Computed values

formula, space group, system, experiment, functional, remark, result
CuPt-ordered In0.5Ga0.5P, "R3m, No. 160", "(11-20) surface plane, 8.1 Å film", "bulk In0.5Ga0.5P (CuPt-ordered, R3m): band gap 1.85 eV (298 K, ordered alloy, smallest gap observed)", HSE06@PBE, -, calculated smallest direct gap 2.135 eV
ordered Ta0.5Nb0.5P, "Pc, No. 7", "(010) surface plane, 14.1 Å film", -, WC, doubtful: it includes the strain energy of another functional's geometry, surface energy 2.66 J/m²
Nb6AsP5, C2, "neutral Nb vacancy (site 1 of 4), 36-atom cell", -, PBEsol, -, calculated gap between filled and empty levels 0.000 eV
YB2C2, "P4/mbm, No. 127", "(101) surface plane, 5.8 Å film", -, r²SCAN, doubtful: it includes the strain energy of another functional's geometry, surface energy 2.01 J/m²
Au-Ag-In compound AuAgIn, "F-43m, No. 216", -, -, PET-OMat-S (machine-learned potential), without LO-TO splitting, top optical phonon 123 cm⁻¹
Cd6Te3SSe2, "Cm, No. 8", -, -, HSE06@PBE, -, calculated band gap 1.16 eV
Ba2ZrNbO6 (barium zirconium niobium oxide), "P4/mmm, No. 123", "Cl atom occupying an O lattice site (Cl_{O}) (next to 2 Zr), 16.7% Cl", -, LAK, -, density of states within about 0.4 eV of the Fermi level 0.343 states/eV per atom
TaNb2N3, P-62m, -, -, revTPSS, -, density of states within about 0.4 eV of the Fermi level 0.090 states/eV per atom
ordered Si0.5Ge0.25Sn0.25, "P3m1, No. 156", "(11-20) surface plane, 6.2 Å film, hydrogen-capped", -, PBE, -, ionization potential 5.09 eV
Ba2BiSb2 (barium bismuth antimonide), "Immm, No. 71", "(001) surface plane, 15.0 Å film", -, PBE, -, work function 1.47 eV
EuGe2-type CaSi2, P-3m1, "(11-20) surface, 15.5 Å film", -, PBEsol, -, mean distance to the nearest neighbour 2.592 Å; distance between the film's outermost nuclei 13.96 Å; shortest distance between two atoms 2.354 Å
LaRu2Al2B (lanthanum ruthenium aluminum boride), "P4/mmm, No. 123", -, -, r²SCAN, -, density of states within about 0.4 eV of the Fermi level 0.376 states/eV per atom
TiVCo2Si2 (titanium vanadium cobalt silicide), "Pmn21, No. 31", -, -, r²SCAN, -, calculated band gap 0.00 eV
polar corundum FeGaO3, -, -, "FeGaO3 (rhombohedral, R3c): band gap 2.26 eV (film, nanostructure, UV-vis absorption)", PBEsol, not the ground state; doubtful: the gap is so narrow that the bands may be crossed or inverted, calculated band gap 0.06 eV
Si3GeSn2, "P3m1, No. 156", "neutral Si vacancy (V_{Si}) (next to 3 Ge and 1 Si), 24-atom cell", -, PBE+D3, -, density of states within about 0.4 eV of the Fermi level 0.207 states/eV per atom
Si3H, P-3m1, -, -, HSE06@PBE, -, calculated band gap 1.49 eV
InVC2 (indium vanadium carbide), "P3m1, No. 156", -, -, PBE, -, density of states within about 0.4 eV of the Fermi level 0.392 states/eV per atom
YCuCoP2 (yttrium copper cobalt phosphide), "I-4m2, No. 119", -, -, MACE-MPA-0 (machine-learned potential), -, bulk modulus 100 GPa
TaCu3Se3S, "R3m, No. 160", -, -, r2SCAN+rVV10, doubtful: it includes the strain energy of another functional's geometry, energy of mixing from Cu3TaSe4 and Cu3TaS4 in the P-43m structure -2.385 meV/atom
C15 V2Ta, -, "neutral Ta vacancy (Vac_{Ta}), 24-atom cell, V-rich", -, LAK, doubtful: it includes the strain energy of another functional's geometry, defect formation energy 5.62 eV
ZrTiO4, Pmn21, "(100) surface, 7.8 Å film", -, HSE06, -, electron affinity 2.89 eV
elpasolite CrKRb2F6, -, "(110) surface plane, 6.3 Å film", -, PBE, -, largest spin moment on one atom 2.353 μB
6H-ZnS, P63mc, "Cl substituting for S (site 2 of 3), 16.7% Cl", -, PBE0, doubtful, net spin moment of the cell 0.125 μB; largest spin moment on one atom 0.048 μB
GaAgSeTe, "P3m1, No. 156", "(11-20) surface plane, 3.8 Å film", -, LDA, doubtful: it includes the strain energy of another functional's geometry, surface energy 0.05 J/m²
ordered Sn0.5Si0.5, "P63mc, No. 186", -, -, PBEsol, -, highest zone-centre vibration of the computed cell 344.4 cm⁻¹
HfNbO4, I41/a, "(001) surface, 7.8 Å film", -, WC, -, work function 3.68 eV
Hf-Zr-Al-Ga compound Hf8Zr4Al3Ga, "Fmm2, No. 42", -, -, PET-OMat-S (machine-learned potential), -, energy of formation -0.14 eV per atom
Al5BN6, "R3, No. 146", "Ge atom occupying a B lattice site (Ge_{B}), 1 in 4", -, LDA, -, net spin moment of the cell 1 μB; largest spin moment on one atom 0.452 μB
anti-CdCl2-type Cs2O, R-3m, "(11-20) surface, 10.3 Å film", -, r²SCAN, -, surface energy 0.23 J/m²
hcp Fe, -, "(10-10) surface plane, 17.0 Å film", Fe (phase not stated): mean surface energy 1.95 J/m² (crystal-vapour), revPBE, doubtful: it includes the strain energy of another functional's geometry, surface energy 3.41 J/m²
MoN (molybdenum nitride), "P63/mmc, No. 194", "(10-10) surface plane, 7.4 Å film", MoN (phase not stated): work function 5.33 eV (capacitor top electrode material), PBE, -, work function 4.71 eV
Mg2CdZnO4, Cm, "neutral Mg vacancy (site 2 of 2), 32-atom cell", -, r²SCAN, -, mean outward shift of the defect site's first shell of neighbours 0.412 Å; largest shift of a host atom 0.713 Å